We ran PET-MAD-S 1.6 (machine-learned potential) on Ga2RaH6 [R3m, No. 160] and found that its volume per atom is 17.6 A^3/atom.
We ran HSE12 on InAl3AsSb3 [P3m1] and found that its calculated bandgap energy is 0.50 eV.
We ran r2SCAN on ordered Mg0.4Hg0.2Zn0.4O [R3m, No. 160] (at 6 GPa) and found that its a is 3.212 Å, its lattice parameter c is 40.98 Å, its ρ is 6.258 g/cm³, its average nearest-neighbor distance is 1.955 Å, its minimum first-shell coordination distance d_min of O is 1.903 Å and its maximum first-shell bond length around oxygen is 2.198 Å.
We ran BEEF-vdW on ordered Hg0.25Cd0.75S0.75Se0.25 [R3m, No. 160] and found that its formation enthalpy is -0.51 eV/atom.
When RbAsCl3F [P1, No. 1] is calculated with PBEsol, the formation enthalpy is -1.49 eV/atom.
When strontium titanate (SrTiO3) [R-3, No. 148] ((10-10) plane strained biaxially by -1.5%) is calculated with r2SCAN, the volume per atom is 13.0 A^3/atom. As measured, unstrained SrTiO3 (Pm-3m) has a volume of 11.85 Å³/atom (diffraction).
We ran SevenNet-l3i5 (machine-learned potential) on Sn2ZnFeO6 [R3, No. 146] and found that its G_H is 27.36 GPa, its Hill-averaged Young's modulus is 76.67 GPa, its c11 is 232.0 GPa, its c12 is 125.1 GPa, its c13 is 80.18 GPa and its c33 is 162.8 GPa.
When PdNb2 [C2/m, No. 12] is calculated with N12, the volume per atom is 16.5 A^3/atom.
When Zr2HfY3P6 [C2/m, No. 12] is calculated with PBEsol, the formation enthalpy is -1.56 eV/atom.
When Ti3WSSe7 [P3m1, No. 156] is calculated with rVV10, the formation enthalpy is -0.86 eV/atom.
We ran PBEsol on Zn3S2Se [P3m1] (+3% biaxial strain in the (0001) plane) (remark: without LO-TO splitting) and found that its ω_max(Γ) is 323 cm^-1.
We ran HSE12s on Sn3PtBa [I4mm, No. 107] and found that its volume per atom is 26.8 A^3/atom.
When Tl2In3Cl2Br3 [Cm] is calculated with r2SCAN (remark: doubtful: the cell and its end members may not have kept one structure), the enthalpy of mixing ΔH_mix from the C2/m end members Tl5Cl2Br3 and In5Cl2Br3 is 0.543 meV/atom.
When NiRuSrSi2 [I-4m2, No. 119] is calculated with PBEsol (remark: without LO-TO splitting), the ω_max(Γ) is 401 cm^-1.
When CuMoFr2I6 [Fm-3m, No. 225] (at 1.5 GPa) is calculated with r2SCAN (remark: not the ground state), the lowest optical phonon frequency at Γ (imaginary shown as negative) is 24.88 cm^-1.
When ZnMg2C3N6 [C2/m, No. 12] is calculated with HSE06, the calculated bandgap energy is 4.34 eV.
We ran r²SCAN+rVV10 on AuSeCl [P-1, No. 2] and found that its calculated bandgap energy is 0.64 eV.
We ran BEEF-vdW on GaRhRuZr [F-43m, No. 216] and found that its electronic DOS in a window of about ±0.2 eV centered on the Fermi energy is 0.109 states/eV per atom, its G_H is 87.00 GPa, its Hill-averaged Young's modulus is 225.3 GPa, its c11 is 295.8 GPa, its c12 is 126.4 GPa and its c44 is 88.57 GPa.
We ran MACE-MPA-0+D3(BJ) (machine-learned potential) on Ga2InS2Se [Cm, No. 8] and found that its volume per atom is 24.5 A^3/atom.
When NaLaSnO4 [P4/nmm] is calculated with r²SCAN+D3(BJ) (remark: without LO-TO splitting), the ω_max(Γ) is 753 cm^-1.
We ran PBEsol on Zr5Si [R32] (on the lattice of Ti5Si) and found that its calculated bandgap energy is 0.00 eV.
When Al3PAs2 [P3m1] (on the lattice of Al3PSb2) is calculated with SevenNet-l3i5 (machine-learned potential) (remark: without LO-TO splitting), the ω_max(Γ) is 338 cm^-1.
When AuLaO2 [R-3m] is calculated with mBJ, the calculated bandgap energy is 3.54 eV.
When WTi2VC4 [R3m] is calculated with r2SCAN, the a is 3.033 Å, the lattice parameter c is 29.75 Å, the ρ is 7.959 g/cm³ and the average nearest-neighbor distance is 2.136 Å.
We ran r2SCAN on Cu4BaAs2 [Cmmm, No. 65] ((100) plane strained biaxially by +1.2%) and found that its electronic DOS in a window of about ±0.2 eV centered on the Fermi energy is 0.364 states/eV per atom and its average in-plane stress (tensile positive) is 1.570 GPa.
We ran LDA on PbGe3 [R3m] (on the lattice of SnGe3) and found that its electronic DOS in a window of about ±0.2 eV centered on the Fermi energy is 0.083 states/eV per atom.
When lead dioxide (PbO2) [I41/amd, No. 141] ((100) plane strained biaxially by -1.5%) is calculated with r2SCAN (remark: without LO-TO splitting), the ω_max(Γ) is 666 cm^-1. Experiment gives unstrained PbO2 (P42/mnm) a highest zone-centre phonon of 653 cm⁻¹ (Raman).
We ran PBEsol on Pt2ScLa [Amm2, No. 38] and found that its polycrystalline shear wave velocity is 1.688 km s⁻¹ and its Debye temperature (elastic) is 204.3 K.
When Al6PdGe2 [P-62m, No. 189] is calculated with LDA, the volume per atom is 16.3 A^3/atom.
We ran r2SCAN on zinc-blende ZnTe (sheared by +4.5% between the [001] and [110] axes) and found that its strain energy is 6.085 meV/atom and its τ is 1.516 GPa.
We ran HSE06 on AuLi2Zn [F-43m] and found that its electronic DOS in a window of about ±0.2 eV centered on the Fermi energy is 0.291 states/eV per atom and its mean carrier speed at the Fermi energy is 10.60 10⁵ m/s.
When Al5BN6 [P31m, No. 157] (uniaxially strained by +2% along [0001]) is calculated with HSE06, the calculated minimum vertical band gap is 5.974 eV.